Computed values

CoPdNi4 (C2/m, #12), -3% uniaxial deformation along [100] by DFT (PBEsol) -> lattice parameter a 10.46 angstrom, unit-cell parameter b 2.561 angstrom, c-axis lattice parameter 5.121 angstrom, mass per unit volume 9.966 g cm⁻³, mean distance to the closest neighbouring atom 2.440 angstrom, minimum first-shell distance around Pd 2.531 angstrom
MnGeO2 (Cmc2_1, #36), +2% (010) biaxial strain by r2SCAN+rVV10 -> lattice parameter a 3.097 angstrom, unit-cell parameter b 14.53 angstrom, c-axis lattice parameter 4.802 angstrom, mass per unit volume 4.907 g cm⁻³, mean distance to the closest neighbouring atom 1.935 angstrom, minimum first-shell distance around Ge 1.903 angstrom
Ga3AlSe3S (P3m1) by HSE06+D3 -> lattice parameter a 3.709 angstrom, c-axis lattice parameter 32.59 angstrom, mass per unit volume 4.320 g cm⁻³, mean distance to the closest neighbouring atom 2.421 angstrom, minimum first-shell distance around Ga 2.365 angstrom, largest Ga–ligand distance in the first coordination shell 2.503 angstrom
InS (Pnnm, #58) by hybrid DFT (HSE06) -> lattice parameter a 4.885 angstrom, unit-cell parameter b 10.55 angstrom, c-axis lattice parameter 3.952 angstrom, mass per unit volume 4.791 g cm⁻³, mean distance to the closest neighbouring atom 2.516 angstrom, minimum first-shell distance around In 2.516 angstrom; vs lab value: a = 4.443, b = 10.642, c = 3.94 Å (diffraction, on the paper's own axes), density = 5.18 g/cm³
rocksalt InAs (Fm-3m, #225), at a pressure of 2 GPa by DFT (r2SCAN) -> lattice parameter a 5.637 angstrom, mass per unit volume 7.036 g cm⁻³, mean distance to the closest neighbouring atom 2.819 angstrom, minimum first-shell distance around As 2.819 angstrom, largest As–ligand distance in the first coordination shell 2.819 angstrom, volume change -2.579 %; vs lab value: InAs (phase not stated) at ambient pressure: density = 5.67 g/cm³ (single crystal, 4 K)
Ba2In7Sn (P-4m2) by DFT (r2SCAN) -> lattice parameter a 5.081 angstrom, c-axis lattice parameter 11.87 angstrom, mass per unit volume 6.484 g cm⁻³, mean distance to the closest neighbouring atom 3.096 angstrom, minimum first-shell distance around Sn 2.980 angstrom, largest Sn–ligand distance in the first coordination shell 2.980 angstrom
Ni2FeTaO6 (R3) by DFT (r2SCAN) -> lattice parameter a 5.063 angstrom, c-axis lattice parameter 13.99 angstrom, mass per unit volume 7.219 g cm⁻³, mean distance to the closest neighbouring atom 1.944 angstrom
PdNi2Cu2In (P3m1, #156) by DFT (PBEsol) -> lattice parameter a 4.150 angstrom, c-axis lattice parameter 5.209 angstrom, mass per unit volume 9.956 g cm⁻³, mean distance to the closest neighbouring atom 2.514 angstrom
V5Se4 (I4/m), at 12 GPa by DFT (r2SCAN) -> lattice parameter a 9.037 angstrom, c-axis lattice parameter 3.229 angstrom, mass per unit volume 7.185 g cm⁻³, mean distance to the closest neighbouring atom 2.416 angstrom, minimum first-shell distance around Se 2.392 angstrom, largest Se–ligand distance in the first coordination shell 2.605 angstrom
WRu3CoSi5 (P4mm, #99) by DFT (r2SCAN) -> lattice parameter a 2.911 angstrom, c-axis lattice parameter 14.51 angstrom, mass per unit volume 9.265 g cm⁻³, mean distance to the closest neighbouring atom 2.501 angstrom
PbSnS2 (Amm2), +1% biaxial strain in the (001) plane by r2SCAN+rVV10 -> lattice parameter a 4.187 angstrom, unit-cell parameter b 4.142 angstrom, c-axis lattice parameter 11.59 angstrom, mass per unit volume 6.443 g cm⁻³, mean distance to the closest neighbouring atom 2.627 angstrom, minimum first-shell distance around Sn 2.520 angstrom; vs lab value: unstrained PbSnS2 (teallite, Pnma): density = 6.4 g/cm³
Ga2S3 (Cm, #8), +0.8% uniaxial deformation along [001] by DFT (r2SCAN) (remark: doubtful) -> lattice parameter a 16.04 angstrom
Ta2NiAs (P2_1/m, #11), -1% (100) biaxial strain by DFT (r2SCAN) -> lattice parameter a 5.167 angstrom, unit-cell parameter b 3.544 angstrom, c-axis lattice parameter 6.981 angstrom, mass per unit volume 13.66 g cm⁻³, mean distance to the closest neighbouring atom 2.430 angstrom, minimum first-shell distance around Ta 2.590 angstrom
Tl2LiMnH6 (P-3m1, #164), at a pressure of 6 GPa by DFT (PBEsol) -> lattice parameter a 4.800 angstrom, mass per unit volume 8.211 g cm⁻³, mean distance to the closest neighbouring atom 1.824 angstrom, minimum first-shell distance around Tl 2.423 angstrom, largest Tl–ligand distance in the first coordination shell 2.652 angstrom, volume change -16.82 %
C12H8AgN5O3 (C2, #5), at a pressure of 3 GPa by r2SCAN+D3(BJ) -> lattice parameter a 26.48 angstrom, unit-cell parameter b 6.146 angstrom, c-axis lattice parameter 3.353 angstrom, mass per unit volume 2.319 g cm⁻³, mean distance to the closest neighbouring atom 1.191 angstrom, minimum first-shell distance around H 1.077 angstrom
Ti5Cu3Al2 (P3m1, #156) by DFT (r2SCAN) -> lattice parameter a 2.844 angstrom, c-axis lattice parameter 21.76 angstrom, mass per unit volume 5.273 g cm⁻³, mean distance to the closest neighbouring atom 2.668 angstrom
BaMnOsO6 (P312, #149) by DFT (PBEsol) -> lattice parameter a 5.137 angstrom, c-axis lattice parameter 5.568 angstrom, mass per unit volume 6.244 g cm⁻³, mean distance to the closest neighbouring atom 1.974 angstrom
In2Ga5P5Sb2 (R3m, #160), at a pressure of 0.5 GPa by DFT (r2SCAN) -> lattice parameter a 4.076 angstrom, c-axis lattice parameter 70.03 angstrom, mass per unit volume 4.830 g cm⁻³, mean distance to the closest neighbouring atom 2.430 angstrom, minimum first-shell distance around In 2.520 angstrom, largest In–ligand distance in the first coordination shell 2.814 angstrom
V2Cu3Ni3 (Pmmm, #47), +3.6% uniaxial deformation along [010] by DFT (PBEsol) -> lattice parameter a 3.374 angstrom, unit-cell parameter b 3.730 angstrom, c-axis lattice parameter 7.396 angstrom, mass per unit volume 8.361 g cm⁻³, mean distance to the closest neighbouring atom 2.486 angstrom, minimum first-shell distance around Cu 2.494 angstrom
scheelite-type CaMoO4 by hybrid DFT (HSE06) -> lattice parameter a 5.247 angstrom, c-axis lattice parameter 11.46 angstrom, mass per unit volume 4.210 g cm⁻³, mean distance to the closest neighbouring atom 1.881 angstrom, minimum first-shell distance around O 1.765 angstrom, largest O–ligand distance in the first coordination shell 1.765 angstrom; vs lab value: a = 5.226, c = 11.43 Å (scheelite, 298 K, X-ray diffraction), density = 4.255 g/cm³ (single crystal, 298 K)
K2In2S3Te (C2, #5) by hybrid DFT (HSE06) -> lattice parameter a 11.85 angstrom, unit-cell parameter b 7.223 angstrom, c-axis lattice parameter 7.430 angstrom, mass per unit volume 3.393 g cm⁻³, mean distance to the closest neighbouring atom 2.669 angstrom, β (conventional cell) 125.1 degrees
SnSi5C6 (R3, #146), -1% uniaxial deformation along [0001] by DFT (r2SCAN) -> lattice parameter a 5.472 angstrom, c-axis lattice parameter 15.38 angstrom, mass per unit volume 4.138 g cm⁻³, mean distance to the closest neighbouring atom 1.900 angstrom, minimum first-shell distance around Si 1.857 angstrom, largest Si–ligand distance in the first coordination shell 1.956 angstrom
NaHgSe (C2/m, #12) by DFT (PBEsol) -> lattice parameter a 7.322 angstrom, unit-cell parameter b 5.363 angstrom, c-axis lattice parameter 8.409 angstrom, mass per unit volume 6.098 g cm⁻³, mean distance to the closest neighbouring atom 2.630 angstrom, β (conventional cell) 93.65 degrees
K2FeRuO6 (R3m, #160), -1.5% uniaxial deformation along [0001] by DFT (r2SCAN) -> lattice parameter a 5.229 angstrom, c-axis lattice parameter 16.98 angstrom, mass per unit volume 4.103 g cm⁻³, mean distance to the closest neighbouring atom 2.065 angstrom, minimum first-shell distance around Fe 1.877 angstrom, largest Fe–ligand distance in the first coordination shell 1.879 angstrom
Zr3GaC (Cmcm, #63) by DFT (r2SCAN) -> lattice parameter a 3.421 angstrom, unit-cell parameter b 11.53 angstrom, c-axis lattice parameter 9.038 angstrom, mass per unit volume 6.621 g cm⁻³, mean distance to the closest neighbouring atom 2.418 angstrom
CdClI (P21/m), +2.4% uniaxial strain along [001] by HSE06+D3 -> lattice parameter a 6.822 angstrom, unit-cell parameter b 4.082 angstrom, c-axis lattice parameter 7.121 angstrom, mass per unit volume 4.629 g cm⁻³, mean distance to the closest neighbouring atom 2.779 angstrom, minimum first-shell distance around Cd 2.687 angstrom
Mg2Cd5STe6 (Cm), +2% uniaxial strain along [010] by DFT (r2SCAN) -> lattice parameter a 32.52 angstrom, unit-cell parameter b 4.644 angstrom, c-axis lattice parameter 6.298 angstrom, mass per unit volume 5.011 g cm⁻³, mean distance to the closest neighbouring atom 2.729 angstrom, minimum first-shell distance around Cd 2.579 angstrom
RuO4 (C2/c), -1% biaxial strain in the (001) plane by HSE06+D3 -> lattice parameter a 9.309 angstrom, unit-cell parameter b 4.472 angstrom, c-axis lattice parameter 8.654 angstrom, mass per unit volume 3.397 g cm⁻³, mean distance to the closest neighbouring atom 1.670 angstrom, minimum first-shell distance around O 1.670 angstrom; vs lab value: unstrained RuO4 (monoclinic, C2/c): density = 3.29 g/cm³ (relative density)
C2H7N3S2 (P-1, #2) by r2SCAN+D3(BJ) -> lattice parameter a 4.596 angstrom, unit-cell parameter b 6.971 angstrom, c-axis lattice parameter 8.635 angstrom, mass per unit volume 1.694 g cm⁻³, mean distance to the closest neighbouring atom 1.192 angstrom, minimum first-shell distance around N 1.029 angstrom
CS2 (P4_2/mnm, #136), at a pressure of 0.5 GPa by HSE06+D3 -> lattice parameter a 5.218 angstrom, c-axis lattice parameter 6.086 angstrom, mass per unit volume 1.526 g cm⁻³, mean distance to the closest neighbouring atom 1.540 angstrom, minimum first-shell distance around C 1.540 angstrom, largest C–ligand distance in the first coordination shell 1.540 angstrom; vs lab value: CS2 (phase not stated) at ambient pressure: density = 1.5539 g/cm³ (157.5 K)
TiSTe (P3m1, #156) by r2SCAN+rVV10 -> lattice parameter a 3.592 angstrom, c-axis lattice parameter 19.06 angstrom, mass per unit volume 4.853 g cm⁻³, mean distance to the closest neighbouring atom 2.534 angstrom
Sr2W2N5 (C2/m) by DFT (PBEsol) -> lattice parameter a 11.81 angstrom, unit-cell parameter b 3.867 angstrom, c-axis lattice parameter 6.172 angstrom, mass per unit volume 7.344 g cm⁻³, mean distance to the closest neighbouring atom 2.017 angstrom, β (conventional cell) 100.6 degrees